| Crystal | Space group | Case | Functional | Remark | Result | measured |
|---|---|---|---|---|---|---|
| ZnCaAsI | R$\bar{3}$m | - | DFT (LDA) | - | V/N 26 Å³/atom | - |
| Pb$_{3}$PdPt$_{2}$LaCa$_{2}$ | Amm2 | - | optPBE-vdW | - | calculated bandgap 0.0 eV | - |
| FeScBa$_{2}$O$_{6}$ | P4/mmm | ordered P4/mmm structure with 67% unlike-atom pairs | DFT-PBEsol | - | calculated bandgap 0.0 eV | - |
| Cs$_{2}$H$_{2}$SSe | P$\bar{1}$ | - | DFT-HSE06 | - | CBM effective mass 0.38 mₑ | - |
| SnNb$_{2}$Ca$_{2}$Ge | Cmcm | +1% axial strain along [010] at fixed cross-section | DFT-PBEsol | - | mean density of states in a window of roughly ±0.4 eV centred on E$_{F}$ 0.628 states/eV per atom; E(ε) − E(0) 0.685 meV atom⁻¹; axial stress under uniaxial loading (tensile positive) 0.924 GPa | - |
| Sn$_{3}$NbS$_{5}$Se$_{3}$ | Cm | P = 1 GPa | DFT-r2SCAN | - | mean density of states in a window of roughly ±0.4 eV centred on E$_{F}$ 0.299 states/eV per atom | - |
| LuYH$_{2}$O$_{2}$S$_{2}$ | Pm | - | DFT-PBEsol | - | onset energy of strong light absorption (abs. coeff. 10/μm) 3.530 eV; reflectance at 589 nm 18.74 %; real part of the complex refractive index at 589 nm 2.527; extinction coefficient at 589 nm 0.000; real part of the complex refractive index at 193 nm 2.164; extinction coefficient at 193 nm 1.448 | - |
| Cd$_{2}$Pb$_{3}$S$_{2}$Te$_{3}$ | Cm | - | DFT-PBEsol | - | V/N 28 Å³/atom | - |
| Ta$_{2}$PbBaO$_{6}$ | P4/mmm | (001) in-plane biaxial strain of +2% | DFT-r2SCAN | - | a-axis lattice constant 4.154 Å; c 8.075 Å; density 9.560 g/cc; mean NN distance 2.216 Å; smallest first-neighbour distance of tantalum 2.008 Å; longest Ta–neighbour distance in the first coordination sphere 2.077 Å | - |
| Pt$_{4}$CoGe$_{3}$ | I4/mmm | cell parameters taken from CoPt$_{4}$Cu$_{3}$ | SOGGA | - | total magnetic moment per atom 0.0 Bohr magnetons per atom | - |
| PtNi3Cu3Al | R3m | - | DFT-r2SCAN | - | a-axis lattice constant 4.053 Å; c 19.94 Å; density 10.34 g/cc; mean NN distance 2.422 Å | - |
| C$_{4}$Cl$_{3}$CoO$_{4}$Si | R3 | ε_[11$\bar{2}$0] = +0.75%, uniaxial | r²SCAN+rVV10 | - | V/N 18 Å³/atom | - |
| HfAg$_{2}$Br$_{5}$I | I4mm | - | r²SCAN+rVV10 | doubtful | hole effective mass (harmonic mean over directions) 1.215 mₑ | - |
| Ni$_{2}$ScSi$_{3}$ | I4/mmm | +3% axial strain along [100] at fixed cross-section | N12 | - | mean density of states in a window of roughly ±0.4 eV centred on E$_{F}$ 0.499 states/eV per atom; E(ε) − E(0) 9.108 meV atom⁻¹; axial stress under uniaxial loading (tensile positive) 7.112 GPa | - |
| MoWSSe$_{3}$ | Pm | - | r²SCAN+D3(BJ) | - | hole effective mass (harmonic mean over directions) 0.847 mₑ | - |
| cubic lithium sulphide | - | - | DFT-r2SCAN | - | V/N 16 Å³/atom | volume 15.62 Å³/atom (diffraction) |